Relaxed structures from a DFT study of Al on Si's site in Si3N4 (P63/m)

They can include metastable forms and reference structures, such as a clean host or a free molecule. Learned potentials proposed many of the starting structures, and made any amorphous part.

A periodic cell (AlN48Si35, charge +1), relaxed in HSE06 with forces of up to 0.13 eV/Å left:
84
Lattice="3.8028 -6.5866 5.8122 -7.6055 0 5.8122 -3.8028 -6.5866 -5.8122" pbc="T T T"
N -2.795 -8.757 -2.167
N -6.216 -6.421 -2.167
N -2.404 -4.602 -2.193
N -1.081 -11.023 -0.807
Si -3.599 -9.263 -0.718
N -5.184 -8.572 -0.719
N -8.992 -6.814 -0.738
N -1.435 -6.769 -0.725
Si -6.18 -5.454 -0.74
Si -1.586 -5.037 -0.733
N -4.798 -4.419 -0.716
N -1.38 -1.964 -0.739
Al -0.221 -10.575 0.723
N -7.605 -8.782 0.747
N -2.793 -8.752 0.737
N 0.015 -8.689 0.726
Si -6.021 -8.106 0.727
Si -8.986 -7.74 0.731
Si -1.442 -7.674 0.728
N -6.189 -6.379 0.72
N -2.408 -4.595 0.73
Si -3.999 -3.918 0.73
N -3.798 -2.203 0.696
Si -2.209 -1.526 0.721
Si -2.386 -12.064 2.204
N -3.824 -10.989 2.222
Si -3.6 -9.218 2.191
N -5.194 -8.558 2.19
N -8.99 -6.81 2.196
N -1.43 -6.766 2.181
Si -6.204 -5.434 2.176
Si 1.387 -5.41 2.188
Si -9.171 -5.081 2.166
Si -1.585 -5.037 2.187
N -7.577 -4.394 2.151
N -4.802 -4.421 2.178
N 0.006 -4.376 2.214
Si -7.379 -2.682 2.174
Si 0.212 -2.66 2.182
N -1.378 -1.977 2.176
N -1.067 -11.027 2.262
N 0.001 -8.791 3.533
N -6.244 -11.214 3.633
Si -7.84 -10.514 3.641
Si -0.207 -10.526 3.626
N -2.782 -8.743 3.627
Si -6.016 -8.092 3.647
Si 1.596 -8.103 3.616
Si -8.999 -7.739 3.65
Si -1.373 -7.731 3.617
N -6.191 -6.373 3.635
N 1.36 -6.391 3.618
N -2.418 -4.611 3.644
Si -4.008 -3.919 3.63
N -6.583 -2.179 3.627
N -3.8 -2.212 3.618
Si -2.213 -1.55 3.634
Si -5.174 -1.175 3.629
N -7.607 -8.782 3.743
N -3.781 -10.981 4.959
Si -5.4 -11.688 5.077
Si -3.58 -9.239 5.073
N -5.159 -8.536 5.088
N -1.404 -6.804 5.079
Si -6.218 -5.406 5.079
Si 1.375 -5.449 5.078
Si -1.611 -5.083 5.097
N -7.599 -4.378 5.084
N -4.817 -4.396 5.077
Si -7.393 -2.663 5.082
N -0.018 -4.399 5.178
N -6.138 -11.239 6.527
N -2.773 -8.78 6.526
Si -5.937 -8.034 6.54
Si -1.372 -7.755 6.528
N 1.394 -6.389 6.546
N -6.158 -6.336 6.538
N -2.447 -4.635 6.544
Si -4.024 -3.906 6.534
N -6.593 -2.163 6.539
N -5.152 -8.535 7.984
N -1.411 -6.812 7.984
Si -1.66 -5.111 7.998
N -4.824 -4.387 7.983

A periodic cell (AlN48Si35, charge +1), relaxed in DD-RSH-CAM with forces of up to 0.14 eV/Å left:
84
Lattice="3.8028 -6.5866 5.8122 -7.6055 0 5.8122 -3.8028 -6.5866 -5.8122" pbc="T T T"
N -2.822 -8.747 -2.178
Si -1.474 -7.706 -2.182
N -6.22 -6.398 -2.163
N -2.409 -4.614 -2.181
N -1.072 -10.996 -0.817
Si -3.618 -9.277 -0.723
N -5.195 -8.562 -0.717
N -8.985 -6.822 -0.726
N -1.411 -6.792 -0.729
Si -6.206 -5.435 -0.727
Si -1.578 -5.039 -0.731
N -4.804 -4.415 -0.711
N -1.389 -1.966 -0.74
Al -0.22 -10.604 0.736
N -2.797 -8.768 0.727
N 0.011 -8.692 0.733
Si -6.004 -8.09 0.736
Si -8.997 -7.742 0.735
Si -1.468 -7.688 0.738
N -6.184 -6.375 0.738
N -2.412 -4.616 0.724
Si -3.997 -3.913 0.725
N -3.799 -2.198 0.696
Si -2.217 -1.502 0.718
N -7.599 -8.784 0.835
Si -2.434 -12.029 2.199
Si -5.388 -11.681 2.175
N -3.818 -10.988 2.174
Si -3.588 -9.289 2.187
N -5.17 -8.551 2.187
N -9 -6.802 2.194
N -1.428 -6.78 2.184
Si -6.202 -5.409 2.174
Si 1.377 -5.415 2.183
Si -9.17 -5.064 2.172
Si -1.587 -5.048 2.183
N -7.582 -4.388 2.2
N -4.798 -4.405 2.177
N 0.003 -4.381 2.181
Si -7.38 -2.679 2.182
Si 0.185 -2.666 2.171
N -1.392 -1.966 2.174
N -1.076 -11.021 2.268
N -0.005 -8.794 3.53
N -6.217 -11.239 3.634
Si -7.81 -10.621 3.618
Si -0.216 -10.535 3.631
N -7.601 -8.787 3.639
N -2.798 -8.759 3.634
Si 1.589 -8.098 3.619
Si -5.927 -8.045 3.629
Si -1.396 -7.747 3.626
N -6.168 -6.357 3.636
N 1.374 -6.386 3.614
N -2.424 -4.622 3.633
Si -3.999 -3.91 3.628
N -6.589 -2.167 3.633
N -3.8 -2.205 3.642
Si -2.22 -1.52 3.635
Si -5.176 -1.166 3.629
Si -5.361 -11.684 5.098
N -3.781 -10.985 5.069
Si -3.58 -9.283 5.087
N -5.183 -8.55 5.09
N -1.405 -6.806 5.076
Si -6.206 -5.39 5.082
Si 1.36 -5.429 5.068
Si -1.598 -5.082 5.084
N -7.595 -4.378 5.089
N -4.806 -4.383 5.083
N -0.021 -4.394 5.085
Si -7.402 -2.658 5.08
N -6.14 -11.243 6.536
N -2.791 -8.764 6.535
Si -5.934 -8.026 6.548
Si -1.381 -7.753 6.53
N 1.405 -6.369 6.531
N -6.163 -6.334 6.531
N -2.428 -4.639 6.54
Si -3.995 -3.924 6.537
N -6.599 -2.164 6.541
N -5.165 -8.544 7.985
N -1.404 -6.813 7.983
N -4.812 -4.414 7.974
